formula; symmetry; case; theory; remark; result; experiment
BaTe₄O₉; C2/c, monoclinic; -; GW (G₀W₀@HSE06); -; calculated energy gap 5.35 eV; -
CdSbP; I2₁2₁2₁, orthorhombic; -; HSE; -; calculated energy gap 0.48 eV; -
Mn2Fe3Ga3; Cm; -; r²SCAN; -; "rigidity modulus 48 GPa; modulus of elasticity 127 GPa"; -
Zr₃WN₆; Cmc2₁, orthorhombic; -; HSE; -; calculated energy gap 2.60 eV; -
CuMg2GaS4; I-4; -; HSE; -; "calculated minimum vertical gap between the valence and conduction bands 2.98 eV; calculated electronic band gap E_g with SOC included 2.96 eV"; -
Ca₂Al₂Sn₂O₉; Pbcn, orthorhombic; -; r2SCAN+rVV10; -; total magnetic moment per atom 0.00 μB per atom; -
(111) ZrSb₁₂O₂₀ surface; I23, cubic; -; r²SCAN; -; E_surf 0.30 J/m2; -
(331) Cu₇Ge surface; Fm3̄m, cubic; -; r²SCAN; -; E_surf 1.52 J/m2; -
BaHgS2; Pmc21; (120) surface; r²SCAN; -; E_surf 0.46 J/m2; -
(101̄1) Ag₆NiF₁₂ surface; R3̄, rhombohedral; -; r²SCAN; -; electron work function 6.34 eV; -
(201) Ba₂Cu₂O₃ surface; C2/m, monoclinic; -; r²SCAN; -; E_surf 0.61 J/m2; -
(101) Sr₃Ga₂O₆ surface; I4/mmm, tetragonal; -; r²SCAN; -; E_surf 0.93 J/m2; -
CaCd2As2; P-3m1; (10-12) surface; r2SCAN+rVV10; -; E_surf 0.80 J/m2; -
(100) CoSn₃ surface; Cmce, orthorhombic; -; r2SCAN+rVV10; -; E_surf 0.70 J/m2; -
K₂Cu₉CdV₆O₂₆; Pm, monoclinic; -; r2SCAN+U; -; compression modulus 97 GPa; -
TaPt₃; P4/mmm, tetragonal; no spin; r²SCAN; -; volume per atom 15.6 Å^3/atom; TaPt3 (Pmmn): volume 15.39 Å³/atom (diffraction)
MnCoSi2; P21; -; r²SCAN; -; ΔE_f -0.36 eV/atom; -
K2NaAlAs2; Ibam; (010) surface; r²SCAN; -; ionization energy 2.03 eV; -
CaH₄As₂O₈; P1̄, triclinic; -; derived from the RPA on the volume (on r2SCAN's orbitals); -; density (RPA) 3.304 g/cm3; -
La₂Zr₂O₇ pyrochlore; -; -; r²SCAN; -; volume per atom 14.4 Å^3/atom; volume 14.26 Å³/atom (diffraction)
Fe₆Al₂B; Fm3̄m, cubic; double counting: fixed, bands: r2scan, kelvin: 600; r2SCAN+DMFT at 600 K with a fixed double counting, paramagnetic; -; DMFT bandgap E_g in the PM phase 0.0 eV; -
Bi₂O₂(SO₄); C2/c, monoclinic; -; HSE; -; calculated energy gap 4.03 eV; -
(110) YZr₄O₉ surface; P1, triclinic; -; r²SCAN; -; E_surf 1.16 J/m2; -
YAB (YAl₃(BO₃)₄); R32, rhombohedral; -; r²SCAN; -; "ρ_calc 3.74 g/cm3; signed distance to the hull of all other phases (positive above) -19 meV per atom; crystal binding energy relative to isolated atoms 6.77 eV/atom"; density 3.7 g/cm³
Ge₃Te₂Se; P3̄m1, trigonal; -; HSE; -; calculated minimum vertical gap between the valence and conduction bands 0.42 eV; -
PbTh₂N₂; I4/mmm, tetragonal; -; r²SCAN; -; compression modulus 57 GPa; -
Rb8Co3O8; I-4; -; r²SCAN; the magnetic order is undecided; total magnetic moment per atom 0.58 μB per atom; -
Ba2TeCl2; Pnma; -; derived from diffusion Monte Carlo on cohesion (with LDA's fixed nodes) and from the RPA on formation and cohesion (on r2SCAN's orbitals); -; RPA underestimate of E_coh 0.17 eV/atom; -
Sr₃Fe₂O₇; Cmcm, orthorhombic; -; r²SCAN; -; "ρ_calc 5.48 g/cm3; signed distance to the hull of all other phases (positive above) 0 meV per atom; crystal binding energy relative to isolated atoms 5.31 eV/atom; density of states at the Fermi energy 0.08 per eV per atom"; -
(110) Hf₅Te₄ surface; I4/m, tetragonal; -; r²SCAN; -; electron work function 3.47 eV; -
ZrTi₃As₂; I4mm, tetragonal; -; r²SCAN; -; "rigidity modulus 71 GPa; modulus of elasticity 182 GPa"; -
D019 Co₃Pt; -; -; r²SCAN; -; "rigidity modulus 97 GPa; modulus of elasticity 255 GPa"; -